Simulation summary

[DFT (PBEsol)] GeSiN2O (space group Cm, no. 8), -1.2% (001) biaxial strain: atomic volume = 12.7 Å^3/atom
[DFT (PBEsol)] rock-salt CaTe (space group Fm-3m): atomic volume = 31.2 Å^3/atom [experiment: volume 31.93 Å³/atom (diffraction)]
[MACE-MPA-0 (machine-learned potential)] RbLaZnO3 (space group Imm2, no. 44), at 2 GPa: atomic volume = 16.2 Å^3/atom
[AM05] InGaAsSb (space group Pmm2, no. 25): atomic volume = 29.1 Å^3/atom
[PET-MAD-S 1.6 (machine-learned potential)] Ti4CN3 (space group Pmmm, no. 47), -1% (010) biaxial strain: atomic volume = 9.6 Å^3/atom
[PET-OMAD-S+D3(BJ) (machine-learned potential)] InGaAlP3 (space group P3m1, no. 156), +1% (0001) biaxial strain: atomic volume = 21.6 Å^3/atom
[DFT (PBEsol)] Hf3TiN2 (space group Amm2), +2.4% uniaxial strain along [001]: atomic volume = 14.5 Å^3/atom
[DFT (PBE)] Co2Ni2SiGe (space group Pm, no. 6): atomic volume = 11.3 Å^3/atom
[DFT-LDA] ordered Mg0.75Zn0.25O (space group Pm-3m, no. 221), at 15 GPa: atomic volume = 8.5 Å^3/atom
[PET-OMat-S (machine-learned potential)] Li2AgBi (space group F-43m, no. 216), uniaxial strain ∥ [001]: +1.5%: atomic volume = 20.1 Å^3/atom [experiment: unstrained Li2AgBi (F-43m): volume 19.10 Å³/atom (diffraction)]
[rev-vdW-DF2] GaAlBN3 (space group P3m1, no. 156): atomic volume = 9.1 Å^3/atom
[PET-OMat-S (machine-learned potential)] Sn2GeC (space group Pm, no. 6): atomic volume = 22.2 Å^3/atom
[MACE-MPA-0 (machine-learned potential)] Ti3CrN4 (space group C2/m): atomic volume = 9.2 Å^3/atom
[MACE-MPA-0 (machine-learned potential)] GeTe2 (space group P3221, no. 154): atomic volume = 32.8 Å^3/atom
[PBE+D3(BJ)] ordered InSe0.75S0.25 (space group P3m1, no. 156), +1% (0001) biaxial strain: atomic volume = 28.6 Å^3/atom
[DFT-LDA] ordered Hg0.5Cd0.5 (space group R-3m, no. 166): atomic volume = 21.3 Å^3/atom